## In3 N2 Sb1 [I-4m2]
DFT (PBEsol) results
c33: 95.51 GPa
c44: 2.92 GPa
Hill-averaged Poisson ratio: 0.459
v_L (polycrystal): 3.747 km/s
speed of sound (shear waves, polycrystal): 1.028 km/s
Debye temperature from elastic constants: 127.1 K

## tungsten rhenium oxide W3ReO12 [Pmm2]
SevenNet-l3i5 (machine-learned potential) results
cell volume per atom: 14.2 Å³ per atom

## chromium iodide CrI2 [P21]
PBE+D3(BJ) results
largest local spin magnetic moment μ_spin: 3.611 Bohr magnetons
experimental value: CrI2 (Cmc21): ordered moment 2.95 μB (for Cr, 8 K, time-of-flight neutron powder diffraction)

## ruthenium oxide RuO2 [Pa-3]
DFT (PBE) results
remark: doubtful: it includes the strain energy of another functional's geometry
formation enthalpy: -0.94 eV per atom
experimental value: RuO2 (tetragonal, P42/mnm): formation enthalpy -305 kJ/mol, or -1.054 eV/atom (298 K)